Simulation summary

D022 tantalum trialuminide, substitutional vanadium impurity at the tantalum site, sublattice concentration 1/9 by r²SCAN -> cell length a 3.826 Å, cell parameter along the c axis 8.481 Å, average distance from the dopant site to its 12 nearest neighbors 2.780 Å, relative change in volume per atom -0.756 %
HfTaSnSe<sub>6</sub> (space group P3m1, #156) by r2SCAN+D3(BJ) -> cell length a 3.690 Å, cell parameter along the c axis 18.66 Å
alpha-arsenic telluride, substitutional gold impurity at the tellurium site (site 3 of 3), sublattice concentration 1/18 by r2SCAN+rVV10 -> cell length a 14.13 Å, unit cell dimension b 4.040 Å, cell parameter along the c axis 10.05 Å, average distance from the dopant site to its 3 nearest neighbors 2.755 Å, relative change in volume per atom -3.047 %
RhAsP (space group P2<sub>1</sub>/c, #14) by r²SCAN -> cell length a 5.941 Å, unit cell dimension b 5.948 Å, cell parameter along the c axis 5.997 Å, crystal density 7.099 g/cm³, average nearest-neighbour interatomic distance 2.332 Å, ∠(a, c) of the conventional cell 112.8 deg
MnK2H6 (space group Fm-3m) by GGA-PBEsol -> cell length a 8.071 Å, crystal density 1.758 g/cm³, average nearest-neighbour interatomic distance 1.917 Å, K–neighbour distance averaged over the 12 closest atoms 2.878 Å
BeO (space group F-43m), S substituting for O, 1 in 27 by r²SCAN -> cell length a 3.842 Å, average distance from the dopant site to its 4 nearest neighbors 1.908 Å, relative change in volume per atom 3.675 %
ordered Si<sub>0.5</sub>Ge<sub>0.5</sub>O<sub>2</sub> (space group Cmmm, #65), substitutional vanadium impurity at the silicon site, sublattice concentration 1/4 by GGA-PBEsol -> cell length a 6.153 Å, unit cell dimension b 6.161 Å, cell parameter along the c axis 2.831 Å, average distance from the dopant site to its 6 nearest neighbors 1.907 Å, relative change in volume per atom 2.776 %
GaBiSe<sub>2</sub>Te (space group P3m1, #156) by r2SCAN+D3(BJ) -> cell length a 3.964 Å, cell parameter along the c axis 9.867 Å, crystal density 6.978 g/cm³, average nearest-neighbour interatomic distance 2.781 Å, Bi–neighbour distance averaged over the 6 closest atoms 3.024 Å
IrCo<sub>6</sub>Ni (space group P-6m2, #187) by GGA-PBEsol -> cell length a 5.010 Å, cell parameter along the c axis 4.022 Å
ordered Sn<sub>0.4</sub>Ge<sub>0.6</sub> (space group C2/m, #12), substitutional phosphorus impurity at the germanium site (site 2 of 3), sublattice concentration 1/18 by GGA-PBEsol -> cell length a 7.411 Å, unit cell dimension b 4.276 Å, cell parameter along the c axis 17.51 Å, average distance from the dopant site to its 4 nearest neighbors 2.487 Å, relative change in volume per atom -0.167 %
Pt<sub>6</sub>AuIn (space group P4/mmm, #123) by r²SCAN -> cell length a 3.998 Å, cell parameter along the c axis 8.023 Å
SrCu2O3 (space group Cmmm), P substituting for O (6-fold site), 1 in 18 by r²SCAN -> cell length a 3.973 Å, unit cell dimension b 11.54 Å, cell parameter along the c axis 3.648 Å, average distance from the dopant site to its 2 nearest neighbors 2.126 Å, relative change in volume per atom 5.714 %
WMoCr (space group P3m1, #156) by r²SCAN -> cell length a 4.328 Å, cell parameter along the c axis 5.313 Å, crystal density 12.78 g/cm³, average nearest-neighbour interatomic distance 2.613 Å, shortest nearest-neighbor distance 2.592 Å
Cs<sub>2</sub>PdH<sub>2</sub> (space group I4/mmm, #139), substitutional strontium impurity at the cesium site, sublattice concentration 1/10 by r²SCAN -> cell length a 4.436 Å, cell parameter along the c axis 13.28 Å, average distance from the dopant site to its 5 nearest neighbors 2.679 Å, relative change in volume per atom -3.255 %
UCoAl (space group P-62m) by GGA-PBEsol -> cell length a 6.442 Å, cell parameter along the c axis 3.984 Å; vs experimental value: a = 6.677 Å (Fe2P type)
HfTi<sub>2</sub>NbN<sub>4</sub> (space group P4mm, #99), substitutional iron impurity at the titanium site (site 1 of 2), sublattice concentration 1/8 by GGA-PBEsol -> cell length a 3.074 Å, cell parameter along the c axis 8.646 Å, average distance from the dopant site to its 6 nearest neighbors 2.174 Å, relative change in volume per atom -0.040 %
BaCuGa<sub>3</sub> (space group I4mm, #107) by r²SCAN -> cell length a 4.419 Å, cell parameter along the c axis 10.90 Å
Zr<sub>3</sub>Ga<sub>5</sub> (space group Cmcm, #63), substitutional lithium impurity at the gallium site (site 1 of 3), sublattice concentration 1/20 by r²SCAN -> cell length a 8.822 Å, unit cell dimension b 7.084 Å, cell parameter along the c axis 9.066 Å, average distance from the dopant site to its 11 nearest neighbors 2.834 Å, relative change in volume per atom -0.164 %
Ag<sub>3</sub>PSe<sub>4</sub> (space group P-43n, #218) by r²SCAN -> cell length a 7.258 Å
Nb3Al2C (space group P4132), Zn substituting for Al, 6.25% Zn by r²SCAN -> cell length a 7.092 Å, average distance from the dopant site to its 12 nearest neighbors 2.872 Å, relative change in volume per atom -0.115 %
ordered Hf<sub>0.125</sub>Ti<sub>0.875</sub>N (space group C2/m, #12), substitutional molybdenum impurity at the titanium site (site 4 of 4), sublattice concentration 1/21 by r²SCAN -> cell length a 6.047 Å, unit cell dimension b 8.555 Å, cell parameter along the c axis 6.069 Å, average distance from the dopant site to its 6 nearest neighbors 2.186 Å, relative change in volume per atom 0.256 %
hexagonal beta-CuCNS, substitutional iodine impurity at the sulfur site, sublattice concentration 1/8 by r²SCAN -> cell length a 3.853 Å, cell parameter along the c axis 11.09 Å, average distance from the dopant site to its nearest neighbor 2.588 Å, relative change in volume per atom 5.101 %
anti-CdI2-type dititanium oxide, substitutional manganese impurity at the titanium site, sublattice concentration 1/18 by r²SCAN -> cell length a 2.947 Å, cell parameter along the c axis 4.827 Å, average distance from the dopant site to its 3 nearest neighbors 2.324 Å, relative change in volume per atom -0.013 %
MgZr<sub>2</sub>In (space group I4/mmm, #139) by r²SCAN -> cell length a 4.427 Å, cell parameter along the c axis 8.911 Å
SrSnS3 (space group R-3), Sb substituting for Sn, 1 in 6 by HSE -> cell length a 6.811 Å, cell parameter along the c axis 19.43 Å, average distance from the dopant site to its 6 nearest neighbors 2.625 Å, relative change in volume per atom 0.664 %
orthorhombic germanium selenide by r2SCAN+rVV10 -> cell length a 11.00 Å, unit cell dimension b 3.792 Å, cell parameter along the c axis 4.563 Å; vs experimental value: a = 4.44, b = 3.86, c = 10.81 Å (orthorhombic layered, on the paper's own axes)
potassium triniobate (KNb<sub>3</sub>O<sub>8</sub>) (space group P2<sub>1</sub>/m, #11), substitutional tantalum impurity at the niobium site (4-fold site), sublattice concentration 1/12 by r²SCAN -> cell length a 3.799 Å, unit cell dimension b 8.949 Å, cell parameter along the c axis 10.84 Å, average distance from the dopant site to its 4 nearest neighbors 1.903 Å, relative change in volume per atom -0.048 %
orthorhombic barium orthosilicate (space group Pnma, #62), substitutional yttrium impurity at the barium site (7-fold site), sublattice concentration 1/8 by r²SCAN -> cell length a 7.558 Å, unit cell dimension b 5.700 Å, cell parameter along the c axis 10.19 Å, average distance from the dopant site to its 7 nearest neighbors 2.457 Å, relative change in volume per atom -1.976 %
TiCoPtGa, (100) thin film, film thickness ~10 Å by GGA-PBEsol -> cell length a 3.855 Å, unit cell dimension b 7.187 Å, average nearest-neighbour interatomic distance 2.528 Å, thickness d from the bottommost to the topmost atom 8.241 Å
ordered Cd<sub>0.6</sub>Hg<sub>0.4</sub>S<sub>0.6</sub>Se<sub>0.4</sub> (space group C2, #5) by r²SCAN -> cell length a 13.40 Å, unit cell dimension b 5.999 Å, cell parameter along the c axis 9.480 Å
Pd5ZnSe (space group P4/mmm), S substituting for Se, 1 in 4 by r²SCAN -> cell length a 3.949 Å, cell parameter along the c axis 6.937 Å, average distance from the dopant site to its 8 nearest neighbors 2.483 Å, relative change in volume per atom -1.145 %
GeHfO<sub>3</sub> (space group R3m, #160), substitutional vanadium impurity at the hafnium site, sublattice concentration 1/9 by GGA-PBEsol -> cell length a 5.726 Å, cell parameter along the c axis 7.228 Å, average distance from the dopant site to its 6 nearest neighbors 1.974 Å, relative change in volume per atom -1.925 %